Computed values

## HfTiSe$_4$ (space group P$\bar{4}$m2), 2 GPa
DFT (PBEsol) results
a: 4.454 angstrom
lattice parameter c: 6.454 angstrom
mass density: 7.033 g/cc
mean nearest-neighbor separation: 2.591 angstrom
min. Se–1NN distance: 2.564 angstrom
distance from selenium to the furthest atom in its first coordination sphere: 3.334 angstrom

## Ga$_3$AlN$_4$ (space group Amm2), +1% uniaxial deformation along [010]
DFT (PBEsol) results
a: 3.163 angstrom
length of lattice vector b: 6.382 angstrom
lattice parameter c: 8.873 angstrom
mass density: 5.418 g/cc
mean nearest-neighbor separation: 1.922 angstrom
min. Al–1NN distance: 1.904 angstrom

## InGaO$_3$ (space group R$\bar{3}$), +1% uniaxial deformation along [1$\bar{1}$00]
DFT (PBEsol) results
a: 5.276 angstrom
lattice parameter c: 14.08 angstrom
mass density: 6.875 g/cc
mean nearest-neighbor separation: 1.989 angstrom
min. In–1NN distance: 2.109 angstrom
distance from indium to the furthest atom in its first coordination sphere: 2.289 angstrom

## ScInN$_2$ (space group R$\bar{3}$m), (10$\bar{1}$0) plane strained biaxially by +3%
DFT (PBEsol) results
a: 3.236 angstrom
lattice parameter c: 16.04 angstrom
mass density: 6.293 g/cc
mean nearest-neighbor separation: 2.241 angstrom
min. N–1NN distance: 2.226 angstrom
distance from nitrogen to the furthest atom in its first coordination sphere: 2.391 angstrom

## Ba$_2$ZrTiO$_6$ (space group P4/mmm)
DFT (PBE) results
a: 5.823 angstrom
lattice parameter c: 4.154 angstrom
mass density: 6.009 g/cc
mean nearest-neighbor separation: 2.203 angstrom

## SnHfSe$_4$ (space group Cmmm)
DFT (PBE) results
a: 9.004 angstrom
length of lattice vector b: 9.207 angstrom
lattice parameter c: 3.982 angstrom
mass density: 6.167 g/cc
mean nearest-neighbor separation: 2.668 angstrom

## TaNb$_4$C$_5$ (space group C2/m), +1.5% uniaxial deformation along [010]
DFT (PBEsol) results
a: 10.38 angstrom
length of lattice vector b: 3.191 angstrom
lattice parameter c: 7.672 angstrom
mass density: 9.182 g/cc
mean nearest-neighbor separation: 2.212 angstrom
min. C–1NN distance: 2.202 angstrom

## Bi$_8$Te$_9$ (space group R$\bar{3}$m), (0001) plane strained biaxially by +1%
r2SCAN+D3(BJ) results
a: 4.457 angstrom
lattice parameter c: 104.5 angstrom
mass density: 7.819 g/cc
mean nearest-neighbor separation: 3.103 angstrom
min. Te–1NN distance: 3.069 angstrom
distance from tellurium to the furthest atom in its first coordination sphere: 3.274 angstrom
experimental value: unstrained Bi8Te9 (R-3m): a = 4.425 Å (powder XRD)

## ScPb$_2$TaO$_6$ (space group Pmm2), (001) plane strained biaxially by +1%
DFT (PBEsol) results
a: 4.072 angstrom
length of lattice vector b: 5.826 angstrom
lattice parameter c: 5.796 angstrom
mass density: 8.892 g/cc
mean nearest-neighbor separation: 2.083 angstrom
min. Pb–1NN distance: 2.286 angstrom

## Cr$_4$MnSi$_3$ (space group I4/mcm)
DFT (PBE) results
a: 5.992 angstrom
lattice parameter c: 10.87 angstrom

## NaTlO (space group P63mc), +0.5% biaxial strain in the (0001) plane
DFT (PBEsol) results
a: 3.485 angstrom
lattice parameter c: 11.39 angstrom
mass density: 6.747 g/cc
mean nearest-neighbor separation: 2.354 angstrom
min. Tl–1NN distance: 2.458 angstrom
distance from thallium to the furthest atom in its first coordination sphere: 2.458 angstrom

## LiInPI (space group R3m), 0.5 GPa
DFT (PBEsol) results
a: 4.040 angstrom
lattice parameter c: 20.33 angstrom
mass density: 4.848 g/cc
mean nearest-neighbor separation: 2.698 angstrom
min. P–1NN distance: 2.528 angstrom
distance from phosphorus to the furthest atom in its first coordination sphere: 2.528 angstrom